First-principles data

compound	symmetry	system	functional	volume per atom [Å³/atom]	measured
Au$_{2}$ZnSiTe$_{4}$	I$\bar{4}$2m	-	vdW-DF3-opt2	29.8	-
MgGeN2	R3m	+1% uniaxial strain along [0001]	hybrid DFT (HSE06)	11.9	-
Sn$_{2}$Ge$_{2}$SSe$_{3}$	R3m	uniaxial strain ε = +1.5% along [11$\bar{2}$0]	r2SCAN+rVV10	24.4	-
SnMoS3Te	P3m1	-	rVV10	24.0	-
Ga$_{5}$AlN$_{6}$	Cmmm	(001) plane strained biaxially by +1%	MS-B86bl	9.5	-
InGaSSe$_{2}$	Cc	-	HSE12s	26.7	-
Ta3Zr3CN2	P3m1	-	DFT (PBEsol)	14.6	-
Ga$_{3}$Al$_{2}$P$_{4}$Sb	R3m	-	GFN1-xTB (tight binding)	23.1	-
Cu2HgSnSe3Te	Cm	-0.5% biaxial strain in the (010) plane	DFT (PBEsol)	25.3	-
NbS	P$\bar{6}$m2	-	DFT (r2SCAN)	15.6	volume 15.55 Å³/atom (diffraction)
AlVO$_{4}$	F$\bar{4}$3m	-	DFT (r2SCAN)	20.9	-
Ca$_{2}$Pt$_{3}$Cu	R$\bar{3}$m	-	hybrid DFT (HSE06)	18.2	-